DFT results

According to r2SCAN+U, V<sub>3</sub>Ti<sub>3</sub>Cr<sub>2</sub>Li<sub>4</sub>O<sub>16</sub> (space group P1) has a shear modulus G of 73 GPa and a Young's modulus E of 185 GPa. At the DFT (LDA) level, Nb3B2 (space group P4/mbm) shows a shear modulus G of 183 GPa and a Young's modulus E of 446 GPa. According to DFT-r2SCAN, Sc2Pd2In (space group P42/mnm) has a shear modulus G of 40 GPa and a Young's modulus E of 107 GPa. At the DFT-r2SCAN level, SnAu<sub>9</sub> (space group C2/m) shows a shear modulus G of 12 GPa and a Young's modulus E of 34 GPa. According to DFT-r2SCAN, Bi<sub>2</sub>Au (space group Pa-3) has a shear modulus G of 18 GPa and a Young's modulus E of 51 GPa. At the DFT-r2SCAN level, In<sub>7</sub>Ba<sub>6</sub>O<sub>16</sub> (space group I-43d) shows a shear modulus G of 21 GPa and a Young's modulus E of 58 GPa. At the DFT-PBEsol level, IrOsSc<sub>2</sub> (space group Fm-3m) shows a shear modulus G of 86 GPa and a Young's modulus E of 224 GPa. At the DFT-r2SCAN level, CuYSi (space group P6<sub>3</sub>/mmc) shows a shear modulus G of 61 GPa and a Young's modulus E of 151 GPa. According to DFT-PBEsol, Nb<sub>5</sub>Ba<sub>5</sub>O<sub>17</sub> (space group Immm) has a shear modulus G of 62 GPa and a Young's modulus E of 155 GPa. According to DFT-r2SCAN, ZrNa<sub>2</sub>TeO<sub>6</sub> (space group R-3) has a shear modulus G of 75 GPa and a Young's modulus E of 192 GPa. According to DFT-r2SCAN, Nb<sub>2</sub>Ta<sub>2</sub>KO<sub>6</sub> (space group P4/mmm) has a shear modulus G of 120 GPa and a Young's modulus E of 303 GPa. At the DFT-r2SCAN level, AgCu<sub>8</sub> (space group I4/mmm) shows a shear modulus G of 50 GPa and a Young's modulus E of 135 GPa. According to DFT-r2SCAN, cubic ZnTe has a shear modulus G of 25.2 GPa and a Young's modulus E of 64.7 GPa. In experiments on it, the shear modulus is 23.4 GPa and the Young's modulus is 61.1 GPa. According to DFT-PBEsol, ScPt8 (space group I4/mmm) has a shear modulus G of 99 GPa and a Young's modulus E of 262 GPa. At the r2SCAN+rVV10 level, In<sub>15</sub>Ge<sub>16</sub>ReTe<sub>48</sub> (space group C2) shows a shear modulus G of 15 GPa and a Young's modulus E of 39 GPa. According to DFT-r2SCAN, Cu<sub>2</sub>Mg<sub>2</sub>Sr (space group C2/m) has a shear modulus G of 21 GPa and a Young's modulus E of 54 GPa. At the DFT-r2SCAN level, full-Heusler TiCo<sub>2</sub>Si shows a shear modulus G of 117 GPa and a Young's modulus E of 298 GPa. According to DFT-r2SCAN, Ti<sub>3</sub>O<sub>4</sub> (space group I4/mmm) has a shear modulus G of 119 GPa and a Young's modulus E of 306 GPa. At the DFT-r2SCAN level, Fe<sub>13</sub>Mn<sub>3</sub> (space group Amm2) shows a shear modulus G of 64 GPa and a Young's modulus E of 165 GPa. According to DFT-r2SCAN, Hf3CSb (space group Cmcm) has a shear modulus G of 85 GPa and a Young's modulus E of 214 GPa. According to DFT-r2SCAN, GaGeTm2 (space group P2_1/m) has a shear modulus G of 62 GPa and a Young's modulus E of 151 GPa. At the r2SCAN+rVV10 level, BiIn<sub>2</sub>Te (space group R-3m) shows a shear modulus G of 21 GPa and a Young's modulus E of 55 GPa. At the DFT-r2SCAN level, In<sub>2</sub>Ag<sub>2</sub>Sr (space group Pnma) shows a shear modulus G of 17 GPa and a Young's modulus E of 47 GPa. At the r2SCAN+rVV10 level, Mo<sub>3</sub>WSb<sub>4</sub>O<sub>4</sub>F<sub>36</sub> (space group P1) shows a shear modulus G of 10 GPa and a Young's modulus E of 25 GPa.